DFT results

| Compound | Symmetry | Functional | Volume per atom [Å³ per atom] | observed |
|---|---|---|---|---|
| AlBiGaInSb4 | #82 | PET-MAD-S 1.6 (machine-learned potential) | 34.1 | - |
| 4H-CdI2 | P63mc | LDA | 34.2 | CdI2 (P3m1): volume = 35.48 Å³/atom (diffraction) |
| Mo2S3Se | C2/m | PBE+D3(BJ) | 17.9 | - |
| magnesium phosphide | #224 | PBE | 21.8 | volume = 20.75 Å³/atom (diffraction) |
| Ba2HfNbO12Sr2Ti2 | #115 | r²SCAN | 13.2 | - |
| Mo2Se6W | #8 | PET-OMat-S+D3(BJ) (machine-learned potential) | 19.8 | - |
| Hf2S4Se2Zr | #12 | LDA | 21.9 | - |
| indium(III) nitride | #216 | revPBE | 16.7 | InN (P63mc): volume = 15.39 Å³/atom (diffraction) |
| Au2Cu | P-3m1 | EAM (force field) | 15.5 | - |
| half-Heusler NiSbY | - | PET-OMat-S (machine-learned potential) | 21.4 | volume = 20.96 Å³/atom (diffraction) |
| InGaTe5 | I-4 | r²SCAN | 34.2 | - |
| BaClPSn | #160 | rev-vdW-DF2 | 31.5 | - |
| scandium niobate | #36 | MACE-MPA-0 (machine-learned potential) | 13.2 | - |
| AlAsGaN | #156 | PET-OMAD-S (machine-learned potential) | 16.5 | - |
| CdPbSSe | #156 | r²SCAN | 25.0 | - |
| CaO6SrTi2 | #121 | rigid-ion Morse (force field) | 11.7 | - |